Calculated properties

DFT (PBEsol) predicts that In$_2$Au$_4$YLa$_5$ (I4mm) (using the La$_5$YAu$_4$Ag$_2$ cell parameters) (remark: doubtful: the average over energy may be far from the value at the Fermi level itself, and can even change the other way) has a density of states within about 0.4 eV of the Fermi level of 0.851 states/eV per atom. r2SCAN meta-GGA predicts that CaNiSiGe2 (I4mm) (on the lattice of CaPtSiGe2) has a resistivity times mean free path, ρλ (along c) of 17.87 10⁻¹⁶ Ω m². In experiments on Co2KAs2 (I4/mmm), the band gap is 0 eV (a metal, no gap). DFT-LDA predicts that Co$_2$KAs$_2$ (I4/mmm) has a computed band gap of 0.0 eV. PET-OMat-S (machine-learned potential) predicts that SnPd$_4$Y$_2$Si$_3$ (Amm2) has a shear modulus (Hill average) of 34.22 GPa, a Young's modulus (Hill average) of 93.37 GPa, a Poisson's ratio (Hill average) of 0.364, a longitudinal speed of sound in a polycrystal of 4.701 km/s, a transverse speed of sound in a polycrystal of 2.174 km/s and an elastic Debye temperature of 275.7 K. r2SCAN meta-GGA gives Ga$_2$AgLiS$_4$ (I-42m) a volume of 21 Å³ per atom. r2SCAN meta-GGA gives ordered Ba$_{0.5}$Sr$_{0.5}$Cl$_2$ (R-3m) (remark: doubtful) a mean electron mass of 0.92 electron masses. HSE06 hybrid DFT predicts that ZrNiO$_3$ (R-3) ((10-10) biaxial strain, ε$_∥$ = +1.5%, ε$_⊥$ = 0) has a net moment of 0.4 μB per atom. DFT (PBEsol) gives NiLaCa$_2$Sr (P4/mmm) ((100)-plane biaxial strain: -0.75%) a density of states within about 0.2 eV of the Fermi level of 0.784 states/eV per atom, an energy relative to the unstrained cell of 0.785 meV/atom and a mean in-plane stress, positive in tension of -0.504 GPa. DFT-LDA gives GaIr$_3$Ti$_2$ (P4/mmm) an energy of formation of -0.7 eV per atom. M06-SX predicts that Zn$_3$Hg$_2$Se$_2$Te$_3$ (R3m) has a computed smallest direct gap of 0.377 eV. PET-MAD-S 1.6 (machine-learned potential) gives AlBAs2 (P-4m2) (+1.5% biaxial strain in the (001) plane, other dimensions held) an energy relative to the unstrained cell of 5.218 meV/atom and a mean in-plane stress, positive in tension of 2.985 GPa. PET-OMAD-S (machine-learned potential) gives AgAu (Pmmn) a shear modulus (Hill average) of 36.07 GPa, a Young's modulus (Hill average) of 99.59 GPa, a Poisson's ratio (Hill average) of 0.381, a longitudinal speed of sound in a polycrystal of 3.520 km/s, a transverse speed of sound in a polycrystal of 1.546 km/s and an elastic Debye temperature of 203.0 K. HSE06 hybrid DFT gives Be$_2$HgCd$_3$Te$_6$ (P3m1) a lowest optical phonon at the zone centre (negative if imaginary) of 18.93 cm⁻¹. DFT-LDA predicts that ordered Mo$_3$Sn$_{0.5}$Ge$_{0.5}$ (Pm-3) has a longitudinal speed of sound in a polycrystal of 6.293 km/s, a transverse speed of sound in a polycrystal of 3.398 km/s and an elastic Debye temperature of 456.1 K. DFT (PBEsol) predicts that Mg2Cd2SSe2Te (Amm2) (remark: without LO-TO splitting) has a top optical phonon of 312 cm⁻¹. mTASK predicts that MoZnN$_2$ (P6$_3$/mmc) has a computed band gap of 0.6 eV.